Q: What does DFT (LDA) give for beta-bismuth(I) iodide?
A: The volume is 37.7 A^3/atom.
In the lab, it shows a volume of 39.78 Å³/atom (diffraction).

Task: estimate the PET-MAD-S 1.6 (machine-learned potential) result for SnTaTe4 (P-6m2) (remark: doubtful: it includes the strain energy of another functional's geometry).
Answer: enthalpy of formation -0.10 eV per atom

Task: estimate the DFT-PBE result for monoclinic hafnium(IV) oxide (P21/c).
Answer: minimum first-shell coordination distance d_min of O 2.045 Å and maximum distance from O to its first-shell neighbors 2.256 Å

Task: estimate the DFT-PBEsol result for SrPbZrTiO6 (Pmm2).
Answer: K_0 126 GPa

Task: estimate the DFT (LDA) result for ZnSiO3 (C2/m).
Answer: theoretical E_g 2.61 eV

Task: estimate the DFT-PBEsol result for MgHf2O5 (Cmcm) (+2.25% uniaxial strain along [001]).
Answer: E(ε) − E(0) 4.113 meV atom⁻¹ and uniaxial stress (tension positive) 4.728 GPa

Task: estimate the DFT (r2SCAN) result for RuCoNiSi6 (P3m1) (at 1.5 GPa).
Answer: volume 13.3 A^3/atom

Task: estimate the MS2 result for VO2 (Imma).
Answer: highest spin moment of any atom 1.105 Bohr magnetons

Task: estimate the PET-OMAD-S (machine-learned potential) result for InGa3O6 (R3) (+1.5% strain along the [0001] axis, no transverse cell relaxation).
Answer: E(ε) − E(0) 2.061 meV atom⁻¹ and uniaxial stress (tension positive) 4.126 GPa

Task: estimate the MACE-MPA-0 (machine-learned potential) result for TiAu2 (I4/mmm) (biaxial ε_∥ = +0.8%, (001) plane) (remark: without LO-TO splitting).
Answer: maximum zone-center phonon frequency (no LO-TO splitting) 200 cm-1

Q: What does DFT-PBEsol give for elemental manganese (Fm-3m)?
A: The elastic modulus C44 is 195.8 GPa, the Poisson's ratio (Voigt–Reuss–Hill average) is 0.298, the aggregate compressional wave velocity V_P is 7.578 km/s, the polycrystalline shear wave velocity is 4.066 km/s and the Debye temperature derived from elastic moduli is 620.4 K.
In experiments on Mn (I-43m), the Debye temperature is 410 K (compiled low-temperature limit). In experiments on Mn (complex cubic, I-43m), the transverse speed of sound is 3332 m/s (polycrystal). In experiments on Mn (cubic), the Poisson's ratio is 0.24. In experiments on Mn (α, I-43m), the longitudinal speed of sound is 5560 m/s (293 K).

Task: estimate the MACE-MPA-0 (machine-learned potential) result for InAlSb2 (R3m).
Answer: lowest ω_opt(Γ) (< 0 if imaginary) 40.50 cm-1

Task: estimate the DFT-PBE result for Sm3Co4Sn2As2 (Immm).
Answer: enthalpy of formation -0.56 eV per atom

Task: estimate the HSEsol result for rock-salt MgS (Fm-3m) (-1% uniaxial strain along [001]).
Answer: theoretical direct gap E_g,dir 4.883 eV

Task: estimate the DFT-PBEsol result for SrCaTa2O6 (I-42m) (biaxial ε_∥ = -1.5%, (110) plane).
Answer: lattice parameter a 5.570 Å, unit-cell edge length c 7.927 Å, crystallographic density D_x 7.909 g/cc, mean nearest-neighbour (NN) spacing 2.102 Å, minimum first-shell coordination distance d_min of Ta 1.981 Å and maximum distance from Ta to its first-shell neighbors 2.027 Å

Q: What does DFT-PBE give for FeCoSi4 (Fd-3m)?
A: The K_0 is 177 GPa.

Q: What does GFN1-xTB (tight binding) give for R8 germanium (R-3)?
A: The aggregate compressional wave velocity V_P is 4.427 km/s, the polycrystalline shear wave velocity is 2.522 km/s and the Debye temperature derived from elastic moduli is 295.9 K.
As measured, Ge (Fd-3m) has a longitudinal speed of sound of 5.18 km/s (293 K), a transverse speed of sound of 3.1 km/s (293 K) and a Debye temperature of 375 K (0 K, from elastic constants).

Task: estimate the DFT-PBE result for Ni2Cu3 (I4/mmm) (+1% uniaxial strain along [110]) (remark: doubtful).
Answer: DOS within ~0.2 eV of E_F 0.817 states/eV per atom

Q: What does PET-OMAD-S (machine-learned potential) give for Al2Ga2SbAs3 (Pm)?
A: The lowest ω_opt(Γ) (< 0 if imaginary) is 60.47 cm-1.

Q: What does PBE0 give for MgZnO2 (P3m1)?
A: The theoretical E_g is 3.91 eV.
When MgZnO2 (alloy, P63mc) is measured, the band gap is 4.5 eV (film).

Q: What does HSE06@PBE give for BaSrHf2O6 (P4/mmm) (biaxial ε_∥ = +3%, (001) plane)?
A: The theoretical E_g is 5.21 eV.

Task: estimate the DFT-PBE result for MgHgSe2 (P-4m2) (in the CdHgSe2 lattice).
Answer: theoretical direct gap E_g,dir 0.430 eV

Task: estimate the MACE-MPA-0 (machine-learned potential) result for Ta6GeSi (Pm-3).
Answer: K_0 241 GPa

Task: estimate the CHGNet 0.3.0 (machine-learned potential) result for GeSi3 (P3m1) (biaxial ε_∥ = +2.4%, (0001) plane).
Answer: volume 21.8 A^3/atom

Task: estimate the DFT (r2SCAN) result for GeHfCSn (R3m).
Answer: volume 19.7 A^3/atom

Q: What does DFT-PBEsol give for FeCo2 (C2/m)?
A: The enthalpy of formation is 0.04 eV per atom.

Q: What does MACE-MPA-0 (machine-learned potential) give for Ta3CN2 (Imm2) (biaxial ε_∥ = +3%, (001) plane)?
A: The E(ε) − E(0) is 23.73 meV atom⁻¹ and the mean in-plane stress σ_∥ (positive = tensile) is 10.58 GPa.

Task: estimate the DFT-PBE result for BaSrTi2S6 (P-6m2).
Answer: DOS within ~0.2 eV of E_F 0.193 states/eV per atom

Task: estimate the rVV10 result for Ge2VPS5 (P3m1).
Answer: volume 19.5 A^3/atom

Q: What does DFT (r2SCAN) give for W3HfS4Se4 (P-6m2)?
A: The theoretical E_g is 0.00 eV.

Q: What does SCAN give for Mg3FeSi2O8 (Pmc21) (+2.25% uniaxial strain along [010])?
A: The magnetization M is 0.29 μ_B/atom.

Task: estimate the DFT (LDA) result for rocksalt lead monoselenide (Fm-3m).
Answer: volume 28.2 A^3/atom
As measured, it has a volume of 28.71 Å³/atom (diffraction).